As measured, SiO2 (P41212) has a shear modulus of 39.1 GPa (Hill average of Brillouin-scattering elastic constants), a Young's modulus of 65.17 GPa (α-cristobalite, 298 K, isotropic aggregate average from single-crystal elastic constants), a C11 of 59.4 GPa (Brillouin scattering), a C12 of 3.8 GPa (Brillouin scattering), a C13 of -4.4 GPa (single crystal, Brillouin scattering) and a C33 of 42.4 GPa (Brillouin scattering).
Task: estimate the PET-OMat-S+D3(BJ) (machine-learned potential) result for low cristobalite (silica).
Answer: polycrystalline shear modulus in the Voigt-Reuss-Hill approximation 31.33 GPa, VRH-averaged elastic modulus E 57.83 GPa, elastic tensor component C11 41.81 GPa, elastic tensor component C12 22.39 GPa, elastic tensor component C13 -4.42 GPa and elastic tensor component C33 43.40 GPa

In the lab, AgGaSe2 (I-42d) shows a C11 of 80.1 GPa (inelastic neutron scattering), a C12 of 51.6 GPa (inelastic neutron scattering), a C13 of 52.6 GPa (inelastic neutron scattering) and a C33 of 70.7 GPa (inelastic neutron scattering).
Task: estimate the PET-MAD-S 1.6 (machine-learned potential) result for chalcopyrite silver gallium selenide.
Answer: polycrystalline shear modulus in the Voigt-Reuss-Hill approximation 17.23 GPa, VRH-averaged elastic modulus E 46.64 GPa, elastic tensor component C11 72.11 GPa, elastic tensor component C12 47.72 GPa, elastic tensor component C13 45.33 GPa and elastic tensor component C33 60.48 GPa